First-principles data

Task: estimate the GGA-PBE result for zinc-blende gallium nitride (F4̄3m, #216).
Answer: density 5.893 g/cm^3, nearest-neighbor distance averaged over all atoms 1.971 Å, lattice parameter a 4.553 Å and ⟨d⟩ from the N site to its 4 NNs 1.971 Å
In experiments on GaN (F-43m), the density is 6.095 g/cm³ (zincblende) and a = 4.52 Å (β).

Q: What does GGA-PBEsol give for Ba₂ZrPbO₆ (P4/mmm, #123) (remark: doubtful: it includes the strain energy of another functional's geometry)?
A: The ΔE_f is -2.57 eV/atom.

Task: estimate the r²SCAN result for ordered Si₀.₆₂₅Ge₀.₃₇₅ (P4̄3m, #215) (uniaxial strain ε = -1.5% along [110]) (remark: without LO-TO splitting).
Answer: ω_max(Γ) 481 cm^-1

Task: estimate the GGA-PBEsol result for NaScO₂ (I4₁/amd, #141) (pressurized to 1.5 GPa).
Answer: volume per atom 11.1 Å^3/atom
Experiment gives NaScO2 (R-3m) at ambient pressure a volume of 11.77 Å³/atom (diffraction).

Q: What does GGA-PBE give for Nb₂CrP (C2, #5)?
A: The lattice parameter a is 13.98 Å, the unit-cell parameter b is 4.934 Å, the cell length c is 9.890 Å and the conventional-cell β is 134.9 degrees.

Task: estimate the GGA-PBEsol result for TiZrSi₂O₈ (I4̄m2, #119).
Answer: volume per atom 10.3 Å^3/atom

Q: What does PET-MAD-S 1.6 (machine-learned potential) give for NbW₂MoSi₈ (P2/m, #10)?
A: The incompressibility is 187 GPa.

Q: What does HSE06@PBE give for RbLuSe₂ (R3̄m, #166)?
A: The calculated direct band gap is 3.426 eV.

Task: estimate the DFT-LDA result for a 2D sheet of yttrium chloride.
Answer: calculated E_gap 4.88 eV

Q: What does SevenNet-0+D3(BJ) (machine-learned potential) give for HfPtSe₄ (P2/m, #10)?
A: The volume per atom is 21.7 Å^3/atom.

Task: estimate the GGA-PBE result for Ti₃IrSi₄ (Pm, #6) (remark: doubtful: it includes the strain energy of another functional's geometry).
Answer: ΔE_f -0.61 eV/atom

Task: estimate the revPBE result for NaLiCr₂F₈ (Immm, #71).
Answer: calculated E_gap 1.50 eV

Q: What does GW (G₀W₀@PBE) give for MgSrO4 (I422)?
A: The calculated direct band gap is 4.945 eV.

Q: What does PBE+D3(BJ) give for cesium thallium trichloride (Fm3̄m, #225) (uniaxial strain ε = -2% along [111])?
A: The calculated direct band gap is 1.581 eV.

Q: What does GGA-PBEsol give for KZnSb (P6₃mc, #186)?
A: The calculated direct band gap is 0.296 eV.

Task: estimate the rev-vdW-DF2 result for Sn₂AsBr (Amm2, #38) (uniaxial strain ε = -1.5% along [100]) (remark: doubtful).
Answer: density of states N(E) averaged over approximately E_F ± 0.2 eV 0.176 states/eV per atom